Formula & Symmetry & Case & Functional & Remark & Result & experimental value \\
\hline
cobalt monophosphide (CoP) & #62 & - & DFT-r2SCAN & - & density 6.60 g/cm3; E$_{hull}$ (compound itself excluded from the hull) -18 meV/atom; cohesive energy (E$_{coh}$) 4.56 eV atom⁻¹; Fermi-level density of states 0.31 per eV per atom & density 6.24 g/cm³ (MnP type) \\
BaTaO$_{3}$ & #221 & - & DFT-r2SCAN & - & crystal elongation from the Wulff construction 1; particle flatness (Wulff model) 1; area-weighted mean surface energy from the Wulff construction 1.277 J m⁻²; formation energy at a particle size of 5 nm -3.009 eV atom⁻¹; sphericity of the Wulff shape 0.98 & - \\
La$_{2}$C & #166 & - & DFT-r2SCAN & - & E$_{surf}$ for the lowest-energy termination of the most easily formed face in the C-rich limit 0.48 J m⁻²; work function of the most stable termination of the lowest-energy surface in the C-rich limit 3.41 eV & - \\
SrY2O & R-3m & - & DFT-r2SCAN & - & minimum anti-site pair energy 0.24 eV & - \\
rhodium triantimonide (RhSb$_{3}$) & #204 & (310) face & r²SCAN+rVV10 & - & surface energy σ 1.25 J m⁻² & - \\
Au$_{3}$Bi$_{5}$Sb & #157 & - & r²SCAN+D4 & - & bulk elastic modulus 53 GPa & - \\
(111)-oriented Co$_{2}$VGe surface & #225 & - & DFT-r2SCAN & - & surface energy σ 2.31 J m⁻² & - \\
BiIn$_{15}$Te$_{8}$Se$_{16}$ & #1 & no spin & HSEsol & - & cell volume per atom 34.4 Å³/atom & - \\
(110)-oriented Ni$_{2}$TiSi surface & #225 & - & RPBE & on (110), with the saddle 0.33 eV below the gas & DFT-RPBE H$_{2}$O dissociation barrier starting from the gas-phase molecule 0.00 eV & - \\
Ag3BiO3 & I41 & - & DFT-r2SCAN & - & heat of formation -0.56 eV atom⁻¹ & - \\
BiSc$_{7}$In$_{8}$Se$_{16}$ & #12 & - & HSEsol & - & net magnetization 0.00 μB per atom & - \\
LiRhSn4 & I4/mcm & - & DFT-r2SCAN & - & cell volume per atom 20.9 Å³/atom & volume 20.55 Å³/atom (diffraction) \\
(014)-oriented Ti$_{4}$Ge$_{3}$Si surface & #11 & - & DFT-r2SCAN & on (014), next to Si and Ti, at a higher saddle than the lowest, with the bond at 1.26 Å & r2SCAN transition-state energy for N$_{2}$ dissociation 0.594 eV & - \\
Fe$_{7}$Ge$_{3}$ & #12 & - & DFT-r2SCAN & - & net magnetization 1.84 μB per atom & - \\
LaCoGe2 & Cmcm & - & DFT-r2SCAN & - & density 7.34 g/cm3; E$_{hull}$ (compound itself excluded from the hull) -22 meV/atom; cohesive energy (E$_{coh}$) 4.76 eV atom⁻¹; Fermi-level density of states 0.34 per eV per atom & - \\
RhGa$_{3}$ & #136 & - & DFT-r2SCAN & - & density 7.50 g/cm3; E$_{hull}$ (compound itself excluded from the hull) 16 meV/atom; cohesive energy (E$_{coh}$) 3.92 eV atom⁻¹; Fermi-level density of states 0.16 per eV per atom & - \\